DFT results

Experiment gives unstrained C2CaMgO6 (dolomite, R-3) a static permittivity of 8. We ran GGA-PBEsol on dolomite C2CaMgO6 (-1.2% biaxial strain parallel to (0001)) and found that its total (electronic + ionic) dielectric constant is 7.8.
When AlCuO2 (R-3m) is measured, the static permittivity is 5.5 (single crystal, along c, polarized infrared reflectance). We ran GGA-PBE on 2H-AlCuO2 and found that its total (electronic + ionic) dielectric constant is 9.6.
When rhombohedral C2SiTi (#160) is calculated with GGA-PBEsol, the total (electronic + ionic) dielectric constant is 20.1.
Experiment gives LiF (Fm-3m) a static permittivity of 8.9. When LiF (Fm-3m) is calculated with GGA-PBE, the total (electronic + ionic) dielectric constant is 10.3.
We ran r²SCAN on hexagonal S2ScTl (#194) (+1% biaxial strain parallel to (10-10)) and found that its total (electronic + ionic) dielectric constant is 31.1.
When hexagonal AgCs3O (#194) (-1% biaxial strain parallel to (10-10)) is calculated with GGA-PBEsol, the total (electronic + ionic) dielectric constant is 11.2.
Experiment gives AlP (F-43m) a static permittivity of 9.8 (300 K). We ran GGA-PBE on wurtzite AlP (P63mc) and found that its total (electronic + ionic) dielectric constant is 10.5.
We ran r²SCAN on orthorhombic Al4AsP3 (#38) (lattice fixed to that of Ga4P3As) and found that its total (electronic + ionic) dielectric constant is 9.6.
We ran GGA-PBE on ScInO3 (R32) and found that its total (electronic + ionic) dielectric constant is 17.6.
When trigonal LuO3Y (#156) (lattice fixed to that of LaYO3) is calculated with LDA, the total (electronic + ionic) dielectric constant is 54.2.
We ran GGA-PBEsol on rhombohedral AlBNP (#160) and found that its total (electronic + ionic) dielectric constant is 9.9.
When monoclinic Al2As3Ga4P3 (#6) is calculated with GGA-PBEsol (remark: doubtful), the total (electronic + ionic) dielectric constant is 12.9.
When hexagonal MoSe4W (#187) is calculated with PBE+D3(BJ), the total (electronic + ionic) dielectric constant is 14.0.
When Al5P2As3 (I-4m2) (+2% uniaxial strain along [100], other dimensions held) is calculated with GGA-PBEsol, the total (electronic + ionic) dielectric constant is 11.3.
In the lab, MoS2 (2H, P63/mmc) at ambient pressure shows a static permittivity of 15.4 (in the basal plane, infrared reflectivity). We ran PBE+D3(BJ) on 3R-MoS2 (at 2 GPa) and found that its total (electronic + ionic) dielectric constant is 13.9.
We ran r²SCAN on GaAl3N4 (Pm) (-1% biaxial strain in the (010) plane) and found that its total (electronic + ionic) dielectric constant is 8.4.